NaLiAsPN4 (#82), (100) surface plane, 12.4 Å film by HSE06@PBE → calculated energy gap 2.25 eV
Mg2HgZnS4 (Pm) by PBEsol → calculated energy gap 1.24 eV
beta-GaAlO3 (#12), (100) surface plane, 11.8 Å film by PBE → calculated energy gap 2.96 eV [expt.: GaAlO3 (alloy, R-3c): band gap = 6.45 eV (film, XPS energy-loss onset)]
GaBN2 (#160) by HSE06@PBE → calculated energy gap 4.12 eV
TaNbB4 (Immm) by LAK → calculated energy gap 0.00 eV
AlB2P3 (#156), (11-20) surface plane, 5.1 Å film by r2SCAN → calculated energy gap 0.00 eV
NaLiTaNbO6 (R3) by HSE06@PBE → calculated energy gap 5.10 eV
Mg2SnO4 (magnesium orthostannate) (#55), (100) surface plane, 5.2 Å film by HSE06 → calculated energy gap 3.49 eV
ordered Cd0.375Zn0.625S0.625Se0.375 (#8) by PBE → calculated energy gap 1.09 eV
In4Ga2As3Sb3 (#5) by PBEsol → calculated energy gap 0.00 eV
TiS (P63/mmc), (10-10) surface, 5.5 Å film by r2SCAN → calculated energy gap 0.00 eV
HfSiO4 (Cmmm) by PBEsol → calculated energy gap 1.80 eV [expt.: HfSiO4 (amorphous): band gap = 6.0 eV]
Cd3Hg3S3Te2Se (P31m) by HSEsol → calculated energy gap 0.22 eV
GeP (C2/m), sheet, 2 layers by HSE06@PBE → calculated energy gap 1.22 eV [expt.: bulk GeP (C2/m): band gap = 0.9 eV]
WZ indium arsenide, (10-10) surface plane, 14.9 Å film by PBEsol → calculated energy gap 0.41 eV [expt.: InAs (wurtzite, P63mc): band gap = 0.48 eV (nanostructure, 10 K, polarized photocurrent spectroscopy)]
InAlS3 (#161) by HSE06@PBE → calculated energy gap 2.33 eV
Ta2O5 (Cmmm), (110) surface, 3.7 Å film by optB88-vdW → calculated energy gap 2.75 eV [expt.: bulk Ta2O5 (Amm2): band gap = 4.0 eV (powder, diffuse reflectance)]
ReSTe (F-43m), (001) surface, 5.1 Å film by PBE+rVV10L → calculated energy gap 0.00 eV
Al5GaN6, (10-10) film, about 9 Å thick ({11-20} on the underlying hexagonal axes) by HSE06@PBE → calculated energy gap 4.11 eV
rocksalt gallium nitride (#225) by r2SCAN+D4 → calculated energy gap 1.12 eV [expt.: GaN (wurtzite, P63mc): band gap = 3.44 eV (300 K)]
TiVSi4 (#13), (001) surface plane, 11.5 Å film by LDA → calculated energy gap 0.00 eV
NbTiGe2 (Cmmm) by PBEsol → calculated energy gap 0.00 eV
SnGe2S2O4 (#1) by PBE → calculated energy gap 1.45 eV
rutile hafnium oxide, (110) surface plane, 13.8 Å film by HSE06 → calculated energy gap 5.36 eV [expt.: HfO2 (phase not stated): band gap = 5.6 eV (approximate, gate dielectric)]